{"formula": "GaAlSb2", "sg": "Cm", "xc": "PET-MAD-S 1.6 (machine-learned potential)", "remark": "without LO-TO splitting", "highest-frequency Γ mode without LO–TO splitting [1/cm]": 315}
{"formula": "W₂MoS₃Se₃", "sg": "No. 8", "xc": "SevenNet-0+D3(BJ) (machine-learned potential)", "remark": "without LO-TO splitting", "highest-frequency Γ mode without LO–TO splitting [1/cm]": 396}
{"formula": "RuCuAl2", "sg": "P4/mmm", "xc": "DFT-PBE", "remark": "without LO-TO splitting", "highest-frequency Γ mode without LO–TO splitting [1/cm]": 396}
{"formula": "SnGeS₄", "sg": "No. 10", "xc": "PET-MAD-S 1.6+D3(BJ) (machine-learned potential)", "remark": "without LO-TO splitting", "highest-frequency Γ mode without LO–TO splitting [1/cm]": 379}
{"formula": "InGaSeTe", "sg": "No. 160", "xc": "DFT (LDA)", "remark": "without LO-TO splitting", "highest-frequency Γ mode without LO–TO splitting [1/cm]": 254}
{"formula": "In₂SeS", "sg": "No. 160", "xc": "PBE+D3(BJ)", "remark": "without LO-TO splitting", "highest-frequency Γ mode without LO–TO splitting [1/cm]": 264}
{"formula": "Pb₂CGe", "sg": "No. 160", "xc": "PET-MAD-S 1.6 (machine-learned potential)", "remark": "without LO-TO splitting", "highest-frequency Γ mode without LO–TO splitting [1/cm]": 450}
{"formula": "HfTa₂C₃", "sg": "No. 164", "xc": "DFT-PBE", "remark": "without LO-TO splitting", "highest-frequency Γ mode without LO–TO splitting [1/cm]": 645}
{"formula": "Ti2N2O", "sg": "Cmc21", "xc": "DFT-PBEsol", "remark": "without LO-TO splitting", "highest-frequency Γ mode without LO–TO splitting [1/cm]": 870}
{"formula": "Ge3Si6C", "sg": "Cm", "xc": "PET-OMat-S (machine-learned potential)", "remark": "without LO-TO splitting", "highest-frequency Γ mode without LO–TO splitting [1/cm]": 614}
{"formula": "InGaBi₂", "sg": "No. 156", "xc": "MACE-MPA-0 (machine-learned potential)", "remark": "without LO-TO splitting", "highest-frequency Γ mode without LO–TO splitting [1/cm]": 155}
{"formula": "Ti₃SeS₂", "sg": "No. 8", "xc": "PET-MAD-S 1.6 (machine-learned potential)", "remark": "without LO-TO splitting", "highest-frequency Γ mode without LO–TO splitting [1/cm]": 356}
{"formula": "Sn3SSe5", "sg": "Cm", "xc": "PET-OMAD-S+D3(BJ) (machine-learned potential)", "remark": "without LO-TO splitting", "highest-frequency Γ mode without LO–TO splitting [1/cm]": 279}
{"formula": "Fe₂VN₃", "sg": "No. 156", "xc": "MACE-MPA-0 (machine-learned potential)", "remark": "without LO-TO splitting", "highest-frequency Γ mode without LO–TO splitting [1/cm]": 443}
{"formula": "Ir₃Ni₂", "sg": "No. 12", "xc": "SevenNet-l3i5 (machine-learned potential)", "remark": "without LO-TO splitting", "highest-frequency Γ mode without LO–TO splitting [1/cm]": 249}
{"formula": "Bi4Sb2Se3Te6", "sg": "Cm", "xc": "PET-OMAD-S+D3(BJ) (machine-learned potential)", "remark": "without LO-TO splitting", "highest-frequency Γ mode without LO–TO splitting [1/cm]": 162}
{"formula": "BiSbTe", "sg": "No. 156", "xc": "PET-MAD-S 1.6 (machine-learned potential)", "remark": "without LO-TO splitting", "highest-frequency Γ mode without LO–TO splitting [1/cm]": 155}
{"formula": "Sr2HfTiO6", "sg": "I4/m", "xc": "MACE-MPA-0 (machine-learned potential)", "remark": "without LO-TO splitting", "highest-frequency Γ mode without LO–TO splitting [1/cm]": 795}
{"formula": "CoAuSi₂", "sg": "No. 31", "xc": "PET-OMat-S (machine-learned potential)", "remark": "without LO-TO splitting", "highest-frequency Γ mode without LO–TO splitting [1/cm]": 410}
{"formula": "TiVMnCo", "sg": "No. 99", "xc": "PET-OMat-S (machine-learned potential)", "remark": "without LO-TO splitting", "highest-frequency Γ mode without LO–TO splitting [1/cm]": 348}
{"formula": "BiSbSe₂Te", "sg": "No. 160", "xc": "PET-OMat-S+D3(BJ) (machine-learned potential)", "remark": "without LO-TO splitting", "highest-frequency Γ mode without LO–TO splitting [1/cm]": 178, "experimental value": "highest zone-centre phonon = 186.6 cm⁻¹ (5 K, polarised Raman scattering)"}
{"formula": "lithium thiogallate", "sg": "No. 164", "xc": "DFT-PBEsol", "remark": "without LO-TO splitting", "highest-frequency Γ mode without LO–TO splitting [1/cm]": 379}
{"formula": "Ga₂AlAs₂Sb", "sg": "No. 31", "xc": "DFT-PBEsol", "remark": "without LO-TO splitting", "highest-frequency Γ mode without LO–TO splitting [1/cm]": 356}
{"formula": "YScN₂", "sg": "No. 12", "xc": "DFT-PBEsol", "remark": "without LO-TO splitting", "highest-frequency Γ mode without LO–TO splitting [1/cm]": 611}
{"formula": "CoCu₂", "sg": "No. 225", "xc": "DFT-PBE", "remark": "without LO-TO splitting", "highest-frequency Γ mode without LO–TO splitting [1/cm]": 240}
{"formula": "TiNbRu₂", "sg": "No. 123", "xc": "PET-OMat-S (machine-learned potential)", "remark": "without LO-TO splitting", "highest-frequency Γ mode without LO–TO splitting [1/cm]": 291}
{"formula": "In₂GaSb₃", "sg": "No. 156", "xc": "DFT-PBEsol", "remark": "without LO-TO splitting", "highest-frequency Γ mode without LO–TO splitting [1/cm]": 207}
{"formula": "MoSeTe", "sg": "R3m", "xc": "PBE+D3(BJ)", "remark": "without LO-TO splitting", "highest-frequency Γ mode without LO–TO splitting [1/cm]": 318}
{"formula": "MgCd₂SeTe₂", "sg": "No. 156", "xc": "PET-MAD-S 1.6 (machine-learned potential)", "remark": "without LO-TO splitting", "highest-frequency Γ mode without LO–TO splitting [1/cm]": 268}
{"formula": "Co₃Ag", "sg": "No. 59", "xc": "PET-OMat-S (machine-learned potential)", "remark": "without LO-TO splitting", "highest-frequency Γ mode without LO–TO splitting [1/cm]": 245}
{"formula": "TiSnSe₄", "sg": "No. 74", "xc": "PET-OMat-S (machine-learned potential)", "remark": "without LO-TO splitting", "highest-frequency Γ mode without LO–TO splitting [1/cm]": 265}
{"formula": "IrNiGeSi", "sg": "Pmc21", "xc": "DFT-PBEsol", "remark": "without LO-TO splitting", "highest-frequency Γ mode without LO–TO splitting [1/cm]": 388}